PBE+D3(BJ) gives PbCdSSe (#156) a formation energy of -0.41 eV per atom.
PBE gives TiMnCuAs (#141) a largest spin moment on one atom of 2.900 μB.
PET-OMAD-S (machine-learned potential) predicts that Hg2Cd2S3Se (#156) has a volume of 25.9 Å³ per atom.
PBE+D3(BJ) gives B2 CuZn (remark: doubtful: it includes the strain energy of another functional's geometry) an energy relative to the CuPt type structure of -35.55 meV/atom.
LDA predicts that TaW7 (#10) (-2.25% uniaxial strain along [001], other dimensions held) has a computed band gap of 0.00 eV.
r2SCAN predicts that coesite (silica) (#15) (+2.25% biaxial strain in the (001) plane) has a longest distance from Si to its first shell of neighbours of 1.631 Å and a strain normal to the (001) plane of -1.213 %.
PBEsol predicts that a 2D form of ScTeCl (+3.6% uniaxial strain in its plane, at right angles to a shortest lattice vector) has a lowest optical phonon at the zone centre (negative if imaginary) of 26.80 cm⁻¹.
PBEsol gives Pt6TiSi2 (#174) (-3% biaxial strain in the (0001) plane) a volume of 14.6 Å³ per atom.
PBEsol predicts that Mn2ZrTiO6 (#146) (+3.6% biaxial strain in the (0001) plane, other dimensions held) (remark: not the ground state; doubtful) has a computed band gap of 0.68 eV.
PBE predicts that AgScSe2 (I41/amd) (-1% uniaxial strain along [110]) has a volume of 22.7 Å³ per atom.
PBE predicts that NiAs-type molybdenum mononitride (+1% biaxial strain in the (0001) plane) has a density of states within about 0.2 eV of the Fermi level of 0.473 states/eV per atom and a mean Fermi velocity of 6.818 10⁵ m/s.
SCAN gives MgRh6P4 (#187) a density of states within about 0.4 eV of the Fermi level of 0.418 states/eV per atom.
PBEsol gives cubic strontium stannate a Poisson's ratio (Hill average) of 0.250, a longitudinal speed of sound in a polycrystal of 6.696 km/s, a transverse speed of sound in a polycrystal of 3.865 km/s and an elastic Debye temperature of 537.6 K.
LDA gives PdNiTe2Se2 (#10) a formation energy of -0.29 eV per atom.
B3PW91 predicts that SnSSe (P2/m) (+2% uniaxial strain along [001]) has a computed band gap of 1.67 eV. When SnSSe (alloy, P-3m1) is measured, the band gap is 1.59 eV (nanostructure, diffuse reflectance).
PBE predicts that Hf2ZrTiO8 (#25) (+2% biaxial strain in the (001) plane) has a hole mass (harmonic mean over directions) of 2.598 m_e, an energy relative to the unstrained cell of 4.708 meV/atom and a mean in-plane stress, positive in tension of 1.929 GPa.
SevenNet-l3i5 (machine-learned potential) gives lithium oxide (Li2O) (#225) (remark: without LO-TO splitting) a highest zone-center phonon frequency of 499 cm⁻¹. In experiments on it, the highest zone-centre phonon is 520 cm⁻¹ (antifluorite, powder, Raman spectroscopy).
PET-MAD-S 1.6 (machine-learned potential) predicts that Cu2CdTiS4 (#121) (remark: without LO-TO splitting) has a highest zone-center phonon frequency of 398 cm⁻¹.
SevenNet-0 (machine-learned potential) predicts that Ru2RhAgAl4 (R-3m) has an elastic constant C44 of 41.98 GPa, a Poisson's ratio (Hill average) of 0.389, a longitudinal speed of sound in a polycrystal of 5.483 km/s, a transverse speed of sound in a polycrystal of 2.336 km/s and an elastic Debye temperature of 325.7 K.
HSE06@PBE predicts that cesium hydrogen sulfate (CsHSO4) (#14) (-2.4% uniaxial strain along [100]) has a computed band gap of 7.60 eV.
PBEsol predicts that a 2D form of TiSnS2Se2 (on the lattice of TiReS2Se2) has a mean distance to the nearest neighbour of 2.455 Å, a height between the outermost atoms of 3.579 Å and a mean distance from the Sn site to its 6 nearest neighbours of 2.651 Å.
r2SCAN+rVV10 gives FeTe (Cmme) (+2.4% biaxial strain in the (001) plane) a net magnetic moment of 0.00 μB per atom.
r2SCAN+rVV10 predicts that RhCo2Ni (#25) (+2.4% uniaxial strain along [010]) has a net magnetic moment of 1.38 μB per atom.
optB86b-vdW gives Ge3Si3N8 (Imm2) (-4.5% uniaxial strain along [100]) a computed band gap of 2.25 eV.